Task: estimate the an optimally tuned hybrid (PBE-based) result for KZnAs (P-6m2).
Answer: tuned fraction of short-range exact exchange 28.2 % and WF spread Ω for the orbital used to tune the hybrid 3.67 Å²

Q: What does r2SCAN+U give for Mn$_7$O$_8$ (Fm$\bar{3}$m)?
A: The computed bandgap energy is 1.15 eV.

Q: What does r2SCAN+rVV10 give for Cs$_3$Zn$_4$Sb$_5$O$_{18}$ (C2)?
A: The V/N is 17.4 Å3/atom.

Task: estimate the r2SCAN+U result for Sr2FeRuO6 (P4/mmm).
Answer: V/N 12.2 Å3/atom

Task: estimate the r2SCAN result for NaPt$_2$Zn$_3$ (P6/mmm).
Answer: net magnetic moment μ 0.00 μB per atom

Task: estimate the LDA result for Rb2PtCl4 (P4/mmm) (compare: mixture).
Answer: volume in the local-density approximation 28.96 Å3/atom and LDA-calculated formation enthalpy ΔH$_f$ at 0 K -1.523 eV per atom

Task: estimate the r2SCAN+rVV10 result for BaCaCl$_4$ (P2$_1$2$_1$2$_1$).
Answer: net magnetic moment μ 0.00 μB per atom

Task: estimate the r2SCAN result for La4Te3I (C2/m).
Answer: mass density 5.96 g/cc, E$_{hull}$ (compound itself excluded from the hull) 34 meV atom⁻¹, energy of cohesion 4.63 eV per atom and DOS at E$_F$ 0.64 per eV per atom

Q: What does r2SCAN give for VNi$_6$Al (P4/mmm)?
A: The mass density is 8.21 g/cc, the E$_{hull}$ (compound itself excluded from the hull) is -10 meV atom⁻¹, the energy of cohesion is 4.87 eV per atom and the DOS at E$_F$ is 0.15 per eV per atom.

Q: What does r2SCAN+rVV10 give for CdMnTe$_2$ (R3m)?
A: The degree of spin polarisation of a current flowing in the best direction is 0.0 %, the largest altermagnetic band splitting is 0.00 eV and the mean altermagnetic spin-splitting energy ⟨ΔE⟩ is 0.000 eV.

Task: estimate the r2SCANh result for CeFeO3 (Pnma).
Answer: net magnetic moment μ 0.00 μB per atom

Q: What does r2SCAN+D4 give for PCl5 (P4/n)?
A: The mass density is 2.19 g/cc and the E$_{hull}$ (compound itself excluded from the hull) is 6 meV atom⁻¹.
Experiment gives it a density of 2.1 g/cm³ (tetragonal).

Q: What does PBE give for MnCo$_4$Al$_3$ (Im$\bar{3}$m)?
A: The largest atomic magnetic moment is 2.73 Bohr magnetons, the magnetization is 0.50 T, the modulus of the electron spin polarization P(E$_F$) is 94 % and the E(lowest non-FM order) − E(FM) is 126 meV per magnetic atom.

Q: What does r2SCAN give for LuMgGa (P$\bar{6}$2m)?
A: The modulus of rigidity (G) is 57.3 GPa and the E-modulus is 134 GPa.

Task: estimate the r2SCAN result for LiAgF4 (C2/m).
Answer: V/N 12.2 Å3/atom

Q: What does r2SCAN+U give for BaLi2NiO4 (I-42m, no. 121) (remark: the crystal is unstable)?
A: The decomposition energy per O$_2$ released is -0.55 eV per molecule.

Q: What does r2SCAN give for YSn (Cmcm)?
A: The enthalpy of formation is -0.85 eV per atom.

Task: estimate the HSE06 result for LiBeF$_3$ (Ibam).
Answer: computed bandgap energy 9.79 eV

Task: estimate the r2SCAN result for Tl$_2$Mo$_6$Te$_3$S$_3$ (P$\bar{6}$).
Answer: V/N 24.5 Å3/atom

Q: What does r2SCAN+rVV10 give for AgScSe2 (P-3m1)?
A: The computed bandgap energy is 0.89 eV.

Q: What does r2SCAN give for CdTiO$_3$ (R3c) (gap: HSE06, wavelength: 589, thickness: 500)?
A: The computed Kane energy E$_P$ of the lowest direct interband transition is 0.30 eV.

Q: What does r2SCANh give for AgPa(BO$_3$)$_2$ (R$\bar{3}$)?
A: The computed smallest direct gap is 3.65 eV and the mass density is 6.02 g/cc.

Task: estimate the r2SCAN result for Ga2CrReO8 (Cmmm) (remark: the magnetic order is undecided).
Answer: net magnetic moment μ 0.00 μB per atom

Task: estimate the r2SCAN result for W2ReB (Pnma).
Answer: mass density 18.04 g/cc, E$_{hull}$ (compound itself excluded from the hull) 72 meV atom⁻¹, energy of cohesion 7.56 eV per atom and DOS at E$_F$ 0.36 per eV per atom

Q: What does r2SCAN give for Mn2FeNiSb2 (P-4m2)?
A: The mass density is 7.37 g/cc and the energy of cohesion is 3.66 eV per atom.

Task: estimate the r2SCAN result for CsMn(CN)$_3$ (Fm$\bar{3}$m).
Answer: V/N 18.5 Å3/atom
As measured, it has a volume of 18.64 Å³/atom (293 K, diffraction).

Task: estimate the HSE06 result for Ca$_4$MgCdP$_4$ (Cm).
Answer: V/N 23.7 Å3/atom

Task: estimate the HSE06 result for K$_4$MgZnSn$_2$ (Pmma).
Answer: computed bandgap energy 0.53 eV

Q: What does PBE give for VWB$_3$ (Cmcm)?
A: The V/N is 8.9 Å3/atom.

Q: What does r2SCAN+rVV10 give for K$_3$Ag$_3$Sb$_2$ (R$\bar{3}$m)?
A: The enthalpy of formation is -0.40 eV per atom.

Task: estimate the r2SCAN+U result for La2MgO4 (I4/m).
Answer: net magnetic moment μ 0.00 μB per atom

Task: estimate the HSE06 result for NaCaAs (P$\bar{6}$2m).
Answer: computed bandgap energy 1.66 eV